Task: estimate the r2SCAN meta-GGA result for As5 La6 P1 in #12 (remark: doubtful: the gap is so narrow that the bands may be crossed or inverted).
Answer: computed smallest valence-to-conduction band gap at the same k-point 0.397 eV

Q: What does r2SCAN+D3(BJ) give for C8H12Cl4N4O2V2 in P-1 (at 0.5 GPa)?
A: The net magnetization is 0.1 μB/atom.

Q: What does r2SCAN meta-GGA give for Cr2NiSn3 in Cmmm?
A: The mean atomic volume is 20 Å^3/atom.

Q: What does HSE06 hybrid DFT give for Ag1 Cs3 K2 Sb2 in #166 (-2.4% (10-10) biaxial strain)?
A: The out-of-plane strain ε⊥ for the (10-10) orientation is 1.423 %.

Q: What does HSE06 hybrid DFT give for Cr1 Ge4 Ta1 Ti4 in #156 (remark: doubtful)?
A: The mean atomic volume is 18 Å^3/atom.

Task: estimate the r2SCAN meta-GGA result for Cd1 Mg1 Se1 Te1 in #160.
Answer: lowest ω_opt(Γ) (< 0 if imaginary) 41.62 cm^-1

Task: estimate the DFT-LDA result for Pt3 S5 Se5 Ti2 in #156.
Answer: DOS near EF (about ±0.4 eV) 0.254 states/eV per atom

Q: What does r2SCAN meta-GGA give for Cu2 In2 Pd3 in #166 (+0.5% (0001) biaxial strain)?
A: The a-axis length is 4.496 Å, the cell length c is 19.09 Å, the density is 10.08 g/cm3, the ⟨dNN⟩ is 2.598 Å, the shortest In–neighbor distance in the first coordination shell is 2.636 Å and the longest In–X distance (X = first-shell neighbor) is 3.347 Å.

Task: estimate the GFN1-xTB (tight binding) result for Si1 Sn1 in #82 (-0.8% (001) biaxial strain).
Answer: mean atomic volume 27 Å^3/atom

Q: What does DFT (PBEsol) give for Re1 S2 Se1 Sn1 Te1 in #8 (-1.5% (010) biaxial strain)?
A: The DOS near EF (about ±0.4 eV) is 0.413 states/eV per atom, the E(ε) − E(0) is 2.895 meV/atom and the average in-plane normal stress (+ tensile, − compressive) is -1.370 GPa.

Task: estimate the WC result for Au4CoSn2S7 in C2 (remark: not the ground state; doubtful: the result may owe much to the strain of another method's geometry).
Answer: hole eff. mass (directional harmonic avg.) 4.904 mₑ

Task: estimate the mTASK result for C2 Sn2 Ti1 Zr3 in #156.
Answer: DOS near EF (about ±0.2 eV) 0.381 states/eV per atom

Task: estimate the GLLB-SC result for corundum-type Mg4Ta2O9 in P-3c1.
Answer: computed smallest valence-to-conduction band gap at the same k-point 7.260 eV

Task: estimate the v2-sregTM result for montroydite (HgO) in Pnma.
Answer: hole eff. mass (directional harmonic avg.) 1.320 mₑ

Q: What does DFT (PBEsol) give for Ru1 Sc6 Se2 in #189 (P = 12 GPa)?
A: The computed E_gap is 0.0 eV.

Task: estimate the r2SCAN meta-GGA result for Al4 Fe7 Sn1 in #164.
Answer: net magnetization 1.4 μB/atom

Q: What does PBE0 give for Hf3ZrPd4Ge4 in Pm (-1% biaxial strain in the (001) plane)?
A: The mean atomic volume is 17 Å^3/atom.

Task: estimate the DFT (PBEsol) result for D019 Fe3Ge in P63/mmc (-1.2% uniaxial strain along [0001]).
Answer: net magnetization 1.5 μB/atom
Experiment gives unstrained Fe3Ge (hexagonal DO19, P63/mmc) a saturation moment per atom of 1.637 μB (5 K, VSM magnetometry).

Task: estimate the DFT (PBEsol) result for layered LiCrO2 in #166 (-0.8% uniaxial deformation along [0001]) (remark: not the ground state).
Answer: a-axis length 2.916 Å, cell length c 14.07 Å, density 4.373 g/cm3, ⟨dNN⟩ 2.021 Å, shortest Li–neighbor distance in the first coordination shell 2.120 Å and longest Li–X distance (X = first-shell neighbor) 2.120 Å
In the lab, unstrained LiCrO2 (R-3m) shows a = 2.899, c = 14.418 Å (powder XRD).

Task: estimate the DFT-LDA result for TaRuPd4 in F-43m.
Answer: DOS near EF (about ±0.2 eV) 1.033 states/eV per atom, near-EF spin polarization -4.89 % and maximum local spin moment 0.436 Bohr magnetons

Q: What does DFT (PBEsol) give for Al1 Fe1 Ta3 V7 in #156?
A: The DOS near EF (about ±0.4 eV) is 0.993 states/eV per atom.

Task: estimate the HSE12 result for V2CrCo9 in P4/mmm.
Answer: DOS near EF (about ±0.4 eV) 0.442 states/eV per atom

Q: What does HSE06 hybrid DFT give for stannite Cu2HgSiTe4 in #121 (+1% uniaxial deformation along [100])?
A: The computed E_gap is 0.8 eV.

Q: What does SevenNet-l3i5 (machine-learned potential) give for B2 Ba1 Na2 O6 Sr1 in #12 (ordering with C2/m symmetry, 60% of pairs unlike)?
A: The mean atomic volume is 13 Å^3/atom.